Task: estimate the HSE06 result for K2HOBr (space group P21/m, monoclinic).
Answer: calculated band gap 5.10 eV

Task: estimate the r2SCAN result for the (110) surface plane of CsIF (space group I4/mmm, tetragonal) (thickness t = 9.3 Å).
Answer: ionisation energy 5.48 eV

Q: What does PBEsol give for the (10-10) surface plane of Sc2Pd3Al (space group P-3m1, trigonal) (thickness t = 11.7 Å)?
A: The calculated band gap is 0.00 eV.

Q: What does HSE06 give for the (110) surface plane of Co4Pt (space group I4/m, tetragonal) (thickness t = 8.0 Å)?
A: The N(E) within ~0.2 eV of EF is 0.261 states/eV per atom, the spin polarization near the Fermi level is -10.97 % and the maximum local spin moment is 2.433 Bohr magnetons.

Task: estimate the PET-OMat-S (machine-learned potential) result for the (110) surface plane of MoMnAs (space group F-43m, cubic) (thickness t = 7.9 Å).
Answer: specific surface energy 1.82 J m⁻²

Q: What does PBEsol give for Ca2AuGa (space group Fm-3m, cubic) (remark: without LO-TO splitting)?
A: The highest-frequency Γ mode without LO–TO splitting is 202 1/cm.

Task: estimate the PBEsol result for a neutral Si vacancy in LaRh6Si3Sb (space group P-6m2) (33-atom cell).
Answer: N(E) within ~0.4 eV of EF 0.443 states/eV per atom

In experiments on undoped MgGeO3 (Pbca), the optical gap is 5.68 eV (polycrystal, 295 K, diffuse reflectance).
Q: What does HSE06 give for a Mo-on-Mg substitution (MoMg) (site 2 of 2) in clinopyroxene MgGeO3 (doped with 8.33% molybdenum) (remark: doubtful: the moment doesn't fit the electron count, so bands are partly filled on this k-mesh)?
A: The calculated largest gap near EF is 2.172 eV, the calculated highest occupied to lowest unoccupied eigenvalue gap is 0.000 eV, the total spin moment per cell is 2.5 Bohr magnetons and the maximum local spin moment is 1.919 Bohr magnetons.

Task: estimate the r2SCAN+SOC result for a P-on-S substitution (PS) in YCu2Sb2S2O4 (space group I4/mmm, tetragonal) (site fraction 1/8).
Answer: N(E) within ~0.4 eV of EF 0.264 states/eV per atom

Task: estimate the AM05 result for neutral antisite Ni on the Ag sublattice (NiAg) in NiAgS4 (space group P2/c, monoclinic) (supercell size: 24 atoms, reference: pure elements) (remark: doubtful: it includes the strain energy of another functional's geometry).
Answer: defect formation enthalpy ΔHf -0.01 eV

Q: What does TPSS give for a Pt-on-Nb substitution (PtNb) in C15 NbCr2 (space group Fd-3m, cubic) (site fraction 1/8) (remark: doubtful: it includes the strain energy of another functional's geometry)?
A: The substitution energy E_sub is -0.38 eV.

Task: estimate the r2SCAN result for a neutral Te-on-Cd antisite (next to 2 Se and 2 Te) in Cd2Hg2SeTe3 (space group Amm2) (32-atom cell, from the pure elements).
Answer: defect formation enthalpy ΔHf 2.68 eV